Ba2Ag2PBi [P-6m2], -1.5% biaxial strain in the (11-20) plane
functional: GGA-PBEsol
length of lattice vector a: 4.668 Å
lattice parameter c: 8.820 Å
density ρ: 7.193 g/cm^3
average distance from each atom to its closest neighbor: 2.913 Å
shortest Ba–neighbor distance in the first coordination shell: 3.374 Å
maximum first-shell Ba–neighbour separation r_max: 3.618 Å

CaSrSn2O6 [P4/mmm]
functional: GGA-PBEsol
length of lattice vector a: 5.719 Å
lattice parameter c: 4.042 Å
density ρ: 5.791 g/cm^3
average distance from each atom to its closest neighbor: 2.188 Å

Ba2RuPbO6 [P4/mmm]
functional: GGA-PBEsol
length of lattice vector a: 4.174 Å
lattice parameter c: 8.410 Å
density ρ: 7.696 g/cm^3
average distance from each atom to its closest neighbor: 2.195 Å

SnGe2Si [Cm], R3m order with 75% unlike pairs
functional: GGA-PBE
length of lattice vector a: 13.92 Å
length of lattice vector b: 4.177 Å
lattice parameter c: 7.236 Å
density ρ: 4.681 g/cm^3
average distance from each atom to its closest neighbor: 2.529 Å

ordered Ba0.5Sr0.5TiO3 [Amm2], +0.5% uniaxial strain along [100]
functional: GGA-PBEsol
length of lattice vector a: 7.883 Å
length of lattice vector b: 5.580 Å
lattice parameter c: 5.592 Å
density ρ: 5.626 g/cm^3
average distance from each atom to its closest neighbor: 2.066 Å
shortest Ba–neighbor distance in the first coordination shell: 2.745 Å

wurtzite CdTe
functional: GGA-PBEsol
length of lattice vector a: 4.585 Å
lattice parameter c: 7.520 Å
density ρ: 5.821 g/cm^3
average distance from each atom to its closest neighbor: 2.811 Å
observed: a = 4.57, c = 7.47 Å (wurtzite, 298 K), density 5.9 g/cm³ (wurtzite, 300 K)

Li2H6SeSO10 [P1], +0.8% biaxial strain in the (010) plane
functional: GGA-PBEsol
length of lattice vector a: 5.404 Å
length of lattice vector b: 5.454 Å
lattice parameter c: 7.675 Å
density ρ: 2.421 g/cm^3
average distance from each atom to its closest neighbor: 1.327 Å
shortest Se–neighbor distance in the first coordination shell: 1.633 Å

Bi2Sb2Se3Te3 [Cm], -2% uniaxial strain along [010]
functional: PBE+D3(BJ)
length of lattice vector a: 19.75 Å
length of lattice vector b: 4.126 Å
lattice parameter c: 7.332 Å
density ρ: 7.168 g/cm^3
average distance from each atom to its closest neighbor: 2.917 Å
shortest Se–neighbor distance in the first coordination shell: 2.797 Å

MgFeClBr3, two-dimensional crystal, +2% uniaxial strain in its plane, at right angles to a shortest lattice vector
functional: GGA-PBEsol
length of lattice vector a: 3.655 Å
length of lattice vector b: 6.560 Å
average distance from each atom to its closest neighbor: 2.544 Å
vertical distance between the top and bottom atoms: 2.991 Å
shortest Fe–neighbor distance in the first coordination shell: 2.507 Å
maximum first-shell Fe–neighbour separation r_max: 2.600 Å

ScSr2VO6 [P4/mmm], at 4 GPa
functional: GGA-PBE
length of lattice vector a: 3.979 Å
lattice parameter c: 7.847 Å
density ρ: 4.908 g/cm^3
average distance from each atom to its closest neighbor: 2.082 Å
shortest Sr–neighbor distance in the first coordination shell: 2.752 Å
maximum first-shell Sr–neighbour separation r_max: 2.837 Å

K2NiSe2O6 [R-3m]
functional: PBE+U
length of lattice vector a: 5.574 Å
lattice parameter c: 18.81 Å
observed: a = 5.487, c = 18.472 Å

TaNbN [Cm], +1.6% uniaxial strain along [100]
functional: r²SCAN
length of lattice vector a: 5.384 Å
length of lattice vector b: 9.144 Å
lattice parameter c: 4.932 Å
density ρ: 11.81 g/cm^3
average distance from each atom to its closest neighbor: 2.153 Å
shortest Ta–neighbor distance in the first coordination shell: 2.142 Å